When F [R-3m, No. 166] (at 4.5 GPa) is calculated with PBEsol+D3 (remark: without LO-TO splitting), the highest phonon wavenumber at q = 0 (without LO–TO splitting) is 995 cm^-1.
When SrAuSi [Pmma, No. 51] is calculated with PET-OMAD-S (machine-learned potential) (remark: without LO-TO splitting), the highest phonon wavenumber at q = 0 (without LO–TO splitting) is 411 cm^-1.
When GeNb<sub>2</sub>GaSb<sub>2</sub> [P-4m2, No. 115] is calculated with DFT (r2SCAN) (remark: without LO-TO splitting), the highest phonon wavenumber at q = 0 (without LO–TO splitting) is 243 cm^-1.
We ran DFT (PBEsol) on RuPd<sub>2</sub>NiGe<sub>2</sub> [P-4m2, No. 115] (remark: without LO-TO splitting) and found that its highest phonon wavenumber at q = 0 (without LO–TO splitting) is 286 cm^-1.
When Rb<sub>4</sub>Sr<sub>4</sub>AsPBi<sub>2</sub> [I4mm, No. 107] is calculated with HSEsol (remark: without LO-TO splitting), the highest phonon wavenumber at q = 0 (without LO–TO splitting) is 193 cm^-1.
We ran DFT (PBEsol) on Mg2PbSiSb4 [I-4] (+1.6% biaxial strain in the (001) plane, other dimensions held) (remark: without LO-TO splitting) and found that its highest phonon wavenumber at q = 0 (without LO–TO splitting) is 315 cm^-1.
We ran DFT (PBEsol) on Mg<sub>3</sub>ZnSe<sub>4</sub> [R-3m, No. 166] (remark: without LO-TO splitting) and found that its highest phonon wavenumber at q = 0 (without LO–TO splitting) is 327 cm^-1.
When BaTiAs2 [P63/mmc] (+3.6% biaxial strain in the (0001) plane, other dimensions held) is calculated with HISS (remark: without LO-TO splitting), the highest phonon wavenumber at q = 0 (without LO–TO splitting) is 261 cm^-1.
When Mg2SiO4 [P-3m1] (+1% biaxial strain in the (0001) plane) is calculated with DFT (PBEsol) (remark: without LO-TO splitting), the highest phonon wavenumber at q = 0 (without LO–TO splitting) is 959 cm^-1. Experimentally, unstrained Mg2SiO4 (spinel, Fd-3m) has a highest zone-centre phonon of 837 cm⁻¹ (powder, micro-Raman).
When NiAs-type SnCu [P6<sub>3</sub>/mmc, No. 194] (+1.2% isotropic strain within the (10-10) plane) is calculated with hybrid DFT (HSE06) (remark: without LO-TO splitting), the highest phonon wavenumber at q = 0 (without LO–TO splitting) is 212 cm^-1.
We ran PET-MAD-S 1.6 (machine-learned potential) on Rh<sub>7</sub>Ga [Fm-3m, No. 225] (+1.6% strain applied along the [001] axis) (remark: without LO-TO splitting) and found that its highest phonon wavenumber at q = 0 (without LO–TO splitting) is 267 cm^-1.
We ran hybrid DFT (HSE06) on Cr<sub>3</sub>Ge [Pm-3n, No. 223] (-4.5% isotropic strain within the (111) plane) (remark: without LO-TO splitting) and found that its highest phonon wavenumber at q = 0 (without LO–TO splitting) is 379 cm^-1.
When RbPtO<sub>6</sub>Cl [P312, No. 149] (-1% strain applied along the [0001] axis) is calculated with DFT (PBEsol) (remark: without LO-TO splitting), the highest phonon wavenumber at q = 0 (without LO–TO splitting) is 727 cm^-1.
When In<sub>5</sub>GaAs<sub>2</sub>Sb<sub>4</sub> [P3m1, No. 156] is calculated with DFT (r2SCAN) (remark: without LO-TO splitting), the highest phonon wavenumber at q = 0 (without LO–TO splitting) is 240 cm^-1.
We ran DFT (r2SCAN) on 2H-CuAlO<sub>2</sub> [P6<sub>3</sub>/mmc, No. 194] (-3.6% isotropic strain within the (11-20) plane) (remark: without LO-TO splitting) and found that its highest phonon wavenumber at q = 0 (without LO–TO splitting) is 919 cm^-1. In experiments on unstrained CuAlO2 (rhombohedral delafossite, R-3m), the highest zone-centre phonon is 767.2 cm⁻¹ (Raman spectroscopy).
When CdAs<sub>2</sub> [I4<sub>1</sub>22, No. 98] (-0.8% strain applied along the [001] axis) is calculated with DFT (PBEsol) (remark: without LO-TO splitting), the highest phonon wavenumber at q = 0 (without LO–TO splitting) is 252 cm^-1.
We ran DFT (PBEsol) on RbNbO3 [P4mm] (remark: without LO-TO splitting) and found that its highest phonon wavenumber at q = 0 (without LO–TO splitting) is 844 cm^-1.
When CoCu<sub>2</sub>In<sub>2</sub> [P3m1, No. 156] (lattice parameters set to CoAu<sub>2</sub>In<sub>2</sub> values) is calculated with PET-OMat-S (machine-learned potential) (remark: without LO-TO splitting), the highest phonon wavenumber at q = 0 (without LO–TO splitting) is 168 cm^-1.
We ran DFT (PBEsol) on MgZn<sub>2</sub>S<sub>2</sub>Se [P3m1, No. 156] (-1% isotropic strain within the (0001) plane) (remark: without LO-TO splitting) and found that its highest phonon wavenumber at q = 0 (without LO–TO splitting) is 361 cm^-1.
We ran DFT (PBEsol) on LiAgZnSiSe4 [I-4] (remark: without LO-TO splitting) and found that its highest phonon wavenumber at q = 0 (without LO–TO splitting) is 421 cm^-1.
When Ba<sub>2</sub>MgO<sub>3</sub> [P-3m1, No. 164] is calculated with PBEsol+D3(BJ) (remark: without LO-TO splitting), the highest phonon wavenumber at q = 0 (without LO–TO splitting) is 490 cm^-1.
We ran hybrid DFT (HSE06) on Ca2Au [Cmce] (remark: without LO-TO splitting) and found that its highest phonon wavenumber at q = 0 (without LO–TO splitting) is 174 cm^-1.
We ran PET-OMat-S+D3(BJ) (machine-learned potential) on BaCaPBr [R3m, No. 160] (remark: without LO-TO splitting) and found that its highest phonon wavenumber at q = 0 (without LO–TO splitting) is 247 cm^-1.
When Cs<sub>2</sub>PdF<sub>3</sub>Cl [Amm2, No. 38] is calculated with LC-ωPBE (remark: without LO-TO splitting), the highest phonon wavenumber at q = 0 (without LO–TO splitting) is 509 cm^-1.
We ran DFT (r2SCAN) on SrMoAsO<sub>6</sub> [P312, No. 149] (remark: without LO-TO splitting) and found that its highest phonon wavenumber at q = 0 (without LO–TO splitting) is 740 cm^-1.
We ran DFT (PBEsol) on BaB<sub>2</sub>HfO<sub>6</sub> [R-3, No. 148] (uniaxial strain ∥ [11-20]: +2%, transverse dimensions constant) (remark: without LO-TO splitting) and found that its highest phonon wavenumber at q = 0 (without LO–TO splitting) is 1235 cm^-1.
When MgCd<sub>2</sub>S<sub>3</sub> [Immm, No. 71] ([010]–[001] shear strain: +1.5%) is calculated with DFT (r2SCAN) (remark: without LO-TO splitting), the highest phonon wavenumber at q = 0 (without LO–TO splitting) is 262 cm^-1.
When Ru<sub>2</sub>NiAl<sub>3</sub> [P-3m1, No. 164] (at 7.5 GPa) is calculated with optB88-vdW (remark: without LO-TO splitting), the highest phonon wavenumber at q = 0 (without LO–TO splitting) is 365 cm^-1.
When TiOs<sub>2</sub>Sn [Fm-3m, No. 225] (lattice parameters set to TiOs<sub>2</sub>Ge values) is calculated with HISS (remark: without LO-TO splitting), the highest phonon wavenumber at q = 0 (without LO–TO splitting) is 307 cm^-1.
When MoNi2Al [P4/mmm] is calculated with MACE-MPA-0 (machine-learned potential) (remark: without LO-TO splitting), the highest phonon wavenumber at q = 0 (without LO–TO splitting) is 286 cm^-1.
We ran MACE-MPA-0 (machine-learned potential) on CuAl<sub>3</sub>N<sub>2</sub>S<sub>2</sub> [P-4m2, No. 115] (remark: without LO-TO splitting) and found that its highest phonon wavenumber at q = 0 (without LO–TO splitting) is 638 cm^-1.
We ran DFT (LDA) on AsSBr [P-1] (at 2 GPa) (remark: without LO-TO splitting) and found that its highest phonon wavenumber at q = 0 (without LO–TO splitting) is 345 cm^-1.